Simulation summary

## C₂H₄S₂ (Pna2₁, no. 33)
rVV10 results
electron effective mass: 2.25 m_e

## Pt₂AgIn₄ (R3̄m, no. 166)
LDA results
formation energy from the elements: -0.3 eV per atom

## TiPt4S4Se6 (P3m1)
LDA results
N(E) within ~0.4 eV of E_F: 0.244 states/eV per atom

## SrLaGaO4 (I4mm), on the lattice of SrLaAlO4
PBEsol results
remark: doubtful
directional harmonic mean hole mass ⟨1/m_h*⟩⁻¹: 0.821 m_e

## V₂TaGe₆ (C222, no. 21), lattice parameters set to Hf₂TaGe₆ values
PBEsol+DMFT results
largest lasting magnetic moment of any d shell in the paramagnetic regime: 0.499 Bohr magnetons
largest instantaneous d-shell magnetic moment: 2.030 Bohr magnetons
effective mass enhancement: 1.357

## NiAgF4 (Cmmm)
SCAN+rVV10 results
remark: doubtful: the cells may be in different spin or electronic states, so their differences needn't come from the stated change
cell volume per atom: 12 Å3/atom

## Hf₂Zr₂C₃O (R3̄m, no. 166), at a pressure of 10 GPa
r2SCAN results
cell volume per atom: 12 Å3/atom

## SrMnNiAs₂ (I4̄m2, no. 119)
HSE06 results
remark: doubtful
N(E) within ~0.2 eV of E_F: 0.259 states/eV per atom
spin polarisation of the electronic states near the Fermi level: 68.24 %
maximum atom-resolved spin moment: 3.881 Bohr magnetons

## UPd2Ge2 (I4/mmm)
BEEF-vdW results
remark: not the ground state
calculated E_gap: 0.0 eV

## Ag2MnGaSe4 (Aem2)
PBEsol results
net spin moment: 0.5 μB/atom

## AgCuHgSiS₄ (I4̄, no. 82)
HSE06 results
calculated E_gap: 1.6 eV

## γ-Cu₃Sn (Fm3̄m, no. 225)
r2SCAN+D3(BJ) results
N(E) within ~0.2 eV of E_F: 0.203 states/eV per atom
mean carrier speed at the Fermi energy: 12.92 10⁵ m/s

## Ca₃Ti₂O₇ (Cmc2₁, no. 36), +0.75% equibiaxial strain in (001)
r2SCAN results
unit cell dimension a: 19.61 Å
cell parameter along the b axis: 5.457 Å
lattice parameter c: 5.414 Å
ρ_calc: 3.761 g/cm^3
mean distance to the closest neighbouring atom: 2.043 Å
minimum first-shell distance around O: 1.933 Å
measured: Ca3Ti2O7 (Cmc21): a = 19.507 Å (295 K, powder XRD, on the paper's own axes); unstrained Ca3Ti2O7 (Cmc21): density = 3.75 g/cm³ (annealed at 1200 C)

## Ta₂Nb₂MoP₅ (P6̄m2, no. 187), P6̄m2 chemical order, 0% hetero-pairs
PET-OMAD-S (machine-learned potential) results
formation energy from the elements: -1.0 eV per atom

## Ca₂HgC₃N₆ (C2/m, no. 12), lattice parameters set to Cd₂HgC₃N₆ values
DD-r2SCANH results
calculated E_gap: 3.7 eV

## Ca₂LaPt₂PdPb₃ (Amm2, no. 38)
PBEsol results
formation energy from the elements: -0.7 eV per atom

## In₅BP₂As₄ (P4mm, no. 99)
PBEsol results
remark: doubtful
N(E) within ~0.4 eV of E_F: 0.390 states/eV per atom

## MgHg3Se3Te (P3m1), -1.5% biaxial strain in the (11-20) plane
MS0 results
strain energy: 2.840 meV atom⁻¹
mean in-plane stress σ_∥ (positive = tensile): -0.996 GPa

## Pd₆Mg₂B (Fm3̄m, no. 225)
MACE-MPA-0 (machine-learned potential) results
cell volume per atom: 15 Å3/atom

## YbHg₂P₂ (P3̄m1, no. 164)
MACE-MPA-0 (machine-learned potential) results
formation energy from the elements: -0.4 eV per atom

## CrTiSiC₃ (P3m1, no. 156)
PBEsol results
net spin moment: 0.3 μB/atom

## Mg2Pb2Zn3S7 (Cm)
AM05 results
calculated E_gap: 1.3 eV

## 1T-TiSe2 (P-3m1), +1.5% uniaxial strain along [11-20], other dimensions held
LDA results
N(E) within ~0.2 eV of E_F: 0.324 states/eV per atom
mean carrier speed at the Fermi energy: 3.953 10⁵ m/s
strain energy: 1.733 meV atom⁻¹
applied uniaxial stress (σ > 0 for tension): 1.835 GPa

## Mn₄Pd₅ (I4/mmm, no. 139)
PBEsol+DMFT results
remark: not the ground state
calculated E_gap: 0.0 eV